Calculated properties

crystal & symmetry & case & measured & functional & remark & result \\
\hline
CrCsTe$_2$ & R$\bar{3}$m & $\mathrm{Va_{Te}}^{0}$ center, simulation box of 28 atoms & - & DFT-r2SCAN & - & mean outward relaxation of the nearest neighbours around the defect 0.212 Å; largest host-atom relaxation distance 0.212 Å \\
Nb3Al2 & P4/mbm & - & - & AM05 & doubtful: it includes the strain energy of another functional's geometry & formation enthalpy -0.25 eV per atom \\
InCu$_4$Au & F$\bar{4}$3m & $\mathrm{Mg_{In}}$ center, 1/4 substitution & - & DFT-r2SCAN & - & lattice parameter a 6.946 Å; mean dopant–neighbour distance over the 16 closest atoms 2.885 Å; relative variation of the volume per atom -0.648 % \\
RbGaSbH & P3m1 & - & - & N12 & - & computed bandgap 0.60 eV \\
Ir$_5$Co$_3$Mo$_8$ & Fmm2 & - & - & DFT-r2SCAN & - & average volume per atom 14.1 Å3/atom \\
L12 Fe3Ga & Pm-3m & Ge substituting for Ga, 1 in 8 & - & PBEsol+DMFT & - & largest screened d-shell local moment in the paramagnetic phase 1.764 μ_B; highest instantaneous on-site magnetic moment of the d electrons 2.317 μ_B \\
MnCo5Ge3 & P63/mcm & - & - & DFT-r2SCAN & not the ground state & lattice parameter a 7.015 Å; c lattice constant 5.008 Å \\
ordered AlP$_{0.5}$Sb$_{0.5}$ & Pmc2$_1$ & (1 1 0) surface, 10.6 Å thick & - & DFT-PBEsol & - & CBM depth below vacuum 3.99 eV \\
TiInTlKCl$_6$ & R3 & - & - & DFT-HSE06 & - & net magnetization 0.10 Bohr magnetons per atom \\
In$_6$P$_5$As & Pm & $\mathrm{Sn_{As}}$ center, 1/4 substitution & - & r2SCAN+SOC & - & computed largest spacing between adjacent energy levels near the Fermi level 0.408 eV; computed energy of the lowest unoccupied state relative to the highest occupied state 0.000 eV \\
stannite ZnCu$_2$GeS$_4$ & - & $\mathrm{Cl_{S}}$ center, 12.5% Cl-doped & - & DFT-r2SCAN & - & lattice parameter a 5.342 Å; c lattice constant 10.78 Å; mean dopant–neighbour distance over the 4 closest atoms 2.539 Å; relative variation of the volume per atom 3.754 % \\
SnIn$_2$CdAs$_4$ & I$\bar{4}$2m & - & - & DFT-r2SCAN & - & lattice parameter a 6.138 Å; c lattice constant 12.09 Å \\
SnGaBaSb$_3$ & P2$_1$/m & - & - & DFT-r2SCAN & - & density of states within about 0.4 eV of the Fermi energy 0.187 states/eV per atom \\
CoMo$_5$Ta$_6$ & Immm & (0 0 1) surface, 13.5 Å thick & - & WC & - & density of states within about 0.2 eV of the Fermi energy 0.848 states/eV per atom \\
Mo$_2$TiWS$_8$ & P3m1 & $\mathrm{Nb_{Mo}}$ center (site 1 of 2), 1/6 substitution & - & rVV10 & - & density of states within about 0.4 eV of the Fermi energy 0.253 states/eV per atom \\
PtZrSe$_2$Te$_2$ & Cm & - & - & DFT (LDA) & doubtful: it includes the strain energy of another functional's geometry & formation enthalpy -0.72 eV per atom \\
HoMn2Si2 & I4/mmm & - & - & DFT-HSE06 & - & computed bandgap 0.00 eV \\
Bi$_2$Ba$_5$O$_2$ & C2/m & - & - & PBEsol+D3 & - & average volume per atom 32.9 Å3/atom \\
Be$_3$Ba$_3$As$_2$PH$_3$ & R3 & - & - & DFT-r2SCAN & doubtful: two programs disagree under PBEsol & direction-averaged hole mass m$_h$ (harmonic mean) 1.218 m_e \\
InPtMg$_2$Sr & I4mm & - & - & DFT-PBEsol & - & lowest q = 0 optical phonon frequency ν$_{opt}$ (minus sign if imaginary) 70.39 1/cm \\
Nb$_6$CP$_2$ & C2/m & vanadium at the Nb position (14-fold site), 1/18 substitution & - & DFT-PBEsol & - & density of states within about 0.4 eV of the Fermi energy 0.484 states/eV per atom \\
ordered In$_{0.75}$Al$_{0.25}$Sb & Pm & $\mathrm{In_{Al}}^{0}$ center, 32-site supercell, all Δμ = 0 relative to the elemental phases & - & DFT-r2SCAN & - & E$_{form}$ -0.02 eV \\
W2Mo2P5As3 & Cm & neutral Mo-on-W antisite (next to 3 As and 4 P), 36-atom cell & - & DFT-r2SCAN & - & density of states within about 0.4 eV of the Fermi energy 0.192 states/eV per atom \\
tetradymite-type Bi$_2$Se$_2$Te & - & - & Bi2Se2Te (alloy, R-3m): band gap 0.25 eV (ARPES at 10-80 K) & HSE06+D3(BJ) & - & computed largest spacing between adjacent energy levels near the Fermi level 1.060 eV; computed energy of the lowest unoccupied state relative to the highest occupied state 1.060 eV \\